{"compound": "Er2BiN2", "space_group": "I4/mmm, tetragonal", "method": "LDA+U", "volume [Å³ per atom]": 18.0}
{"compound": "TlSe-type InGaTe2", "method": "r2SCAN", "volume [Å³ per atom]": 30.9}
{"compound": "BaAuAlGe2", "space_group": "I4mm", "method": "HSE06", "volume [Å³ per atom]": 22.6}
{"compound": "wolframite-type MgMoO4", "system": "P = 4 GPa", "method": "r2SCAN+D3(BJ)", "volume [Å³ per atom]": 10.5, "lab value": "MgMoO4 (C2/m) at ambient pressure: volume = 13.23 Å³/atom (293 K, diffraction)"}
{"compound": "VPd2Pt", "space_group": "P4/mmm", "system": "-0.8% biaxial strain in the (100) plane", "method": "r2SCAN", "volume [Å³ per atom]": 14.5}
{"compound": "GaBNAs", "space_group": "P-6m2, hexagonal", "system": "P = 2 GPa", "method": "rev-vdW-DF2", "volume [Å³ per atom]": 15.3}
{"compound": "MgCd2Se3", "space_group": "Cc, monoclinic", "method": "LDA", "volume [Å³ per atom]": 26.7}
{"compound": "AgZn2I5", "space_group": "P1", "method": "PBEsol", "volume [Å³ per atom]": 36.5}
{"compound": "Y3AuCu2", "space_group": "P4/mmm, tetragonal", "method": "PET-MAD-S 1.6 (machine-learned potential)", "volume [Å³ per atom]": 21.6}
{"compound": "velikite (Cu2HgSnS4)", "method": "r2SCAN", "volume [Å³ per atom]": 21.3}
{"compound": "V5Mo", "space_group": "P4/mmm", "method": "vdW-DF2", "volume [Å³ per atom]": 14.5}
{"compound": "KBa2AsO5", "space_group": "Immm", "method": "r2SCAN+rVV10", "volume [Å³ per atom]": 15.9}
{"compound": "MgZnBe2Se4", "space_group": "I-4, tetragonal", "method": "PET-MAD-S 1.6+D3(BJ) (machine-learned potential)", "volume [Å³ per atom]": 20.2}
{"compound": "TiPtAu", "space_group": "P4/nmm, tetragonal", "method": "N12", "volume [Å³ per atom]": 15.9}
{"compound": "LaAgPt2Al2", "space_group": "Cccm, orthorhombic", "method": "HSE06", "volume [Å³ per atom]": 18.8}
{"compound": "Mg3SSeTe", "space_group": "Imm2", "method": "r2SCAN", "volume [Å³ per atom]": 27.3}